Simulation summary

r2SCAN+rVV10 run on CuAu3F8 (space group C2/m, monoclinic) finished: formation enthalpy = -1.17 eV atom⁻¹
MACE-MPA-0 (machine-learned potential) run on Hf2Rh (space group I4/mcm, tetragonal) finished: formation enthalpy = -0.60 eV atom⁻¹; vs observed: Hf2Rh (Fd-3m): formation enthalpy = -201 kJ/mol (give or take 0.016)
hybrid DFT (HSE06) run on Ti3CN2 (space group Immm, orthorhombic) (remark: doubtful: it includes the strain energy of another functional's geometry) finished: formation enthalpy = -1.61 eV atom⁻¹
DFT (r2SCAN) run on VTi2SiC4 (space group P3m1, trigonal) finished: formation enthalpy = -0.22 eV atom⁻¹
AM05 run on Zn2Hg4STe5 (space group P3m1, trigonal) (remark: doubtful: it includes the strain energy of another functional's geometry) finished: formation enthalpy = -0.22 eV atom⁻¹
DFT (LDA) run on HgAsOSe (space group C2) finished: formation enthalpy = -0.56 eV atom⁻¹
hybrid DFT (HSE06) run on Ag2CuBiO4 (space group P1, triclinic) (remark: doubtful: it includes the strain energy of another functional's geometry) finished: formation enthalpy = -0.22 eV atom⁻¹
WC run on SrAlN (space group P4/nmm, tetragonal) (remark: doubtful: it includes the strain energy of another functional's geometry) finished: formation enthalpy = -0.74 eV atom⁻¹
r2SCAN+rVV10 run on Ti2Pt2GaSb (space group I-42d) (remark: doubtful: it includes the strain energy of another functional's geometry) finished: formation enthalpy = -0.95 eV atom⁻¹
rev-vdW-DF2 run on Gd2S3-type Sc2O3 (space group Pnma) (remark: doubtful: it includes the strain energy of another functional's geometry) finished: formation enthalpy = -3.66 eV atom⁻¹; vs observed: Sc2O3 (Ia-3): formation enthalpy = -1908.7 kJ/mol (298 K)
AM05 run on Sc6Cu4AlIn (space group I4/mmm, tetragonal) finished: formation enthalpy = -0.31 eV atom⁻¹
r2SCAN+rVV10 run on HgHfO3 (space group R-3c, rhombohedral) finished: formation enthalpy = -2.43 eV atom⁻¹